DFT results

Q: What does GGA-PBE give for the (111) facet of antifluorite magnesium plumbide (8.0 Å slab)?
A: The ionisation energy is 3.53 eV.

Task: estimate the GGA-PBE result for ZrSn2SiO8 (Cm, monoclinic) (remark: doubtful).
Answer: harmonic mean of the directional hole effective masses 7.001 mₑ

Task: estimate the r²SCAN result for the (0001) facet of corundum-type indium(III) oxide (14.8 Å slab).
Answer: ionisation energy 6.43 eV
When In2O3 (Ia-3) is measured, the ionisation energy is 8.15 eV.

Task: estimate the MACE-MPA-0+D3(BJ) (machine-learned potential) result for the Pb(Li) defect in LiGaS2 (lithium thiogallate) (R3m, rhombohedral) (1/7 substitution).
Answer: substitutional energy 2.43 eV

Q: What does GGA-PBEsol give for a sheet of VSn2S2Se4 (C2/m) (2 layers) (remark: doubtful: the cells may differ in a second way, such as a distortion that only some of them made, so their differences needn't come from the stated change)?
A: The vacuum work function is 5.65 eV.

Q: What does GGA-PBEsol give for the (100) facet of TaMo (Cmmm, orthorhombic) (11.2 Å slab)?
A: The surface energy σ is 3.56 J/m².

Task: estimate the GGA-PBEsol result for luzonite-type Al0.25Ga0.75As.
Answer: calculated E_gap 0.75 eV
Experiment gives Al0.25Ga0.75As (alloy, F-43m) a band gap of 1.81 eV (film, 300 K, direct, reflectivity).

Task: estimate the HSEsol result for the N(i)× defect in α-silicon nitride (28-atom simulation cell).
Answer: calculated max. energy gap near EF 2.322 eV, calculated HOMO-LUMO gap 2.145 eV, cell spin magnetic moment 1 μ_B and largest atomic spin magnetic moment 0.383 μ_B
As measured, undoped Si3N4 (P31c) has an optical gap of 5.6 eV (powder, diffuse reflectance edge).

Task: estimate the WC result for the (110) surface of PbGe (F-43m) (11.4 Å film).
Answer: vacuum work function 4.33 eV

Task: estimate the RPBE result for the (001) facet of fcc aluminum (6.1 Å slab).
Answer: calculated E_gap 0.00 eV
Measurements on bulk Al (Fm-3m) find a band gap of 0 eV (a metal, no gap).

Q: What does MACE-MPA-0 (machine-learned potential) give for the As(C) defect in In4CN3 (Pm-3m, cubic) (1/4 substitution)?
A: The substitutional energy is -0.75 eV.

Q: What does TPSS give for Pd4Ni2SnGe2 (Pm, monoclinic) (remark: doubtful: it includes the strain energy of another functional's geometry)?
A: The E_f is -0.47 eV per atom.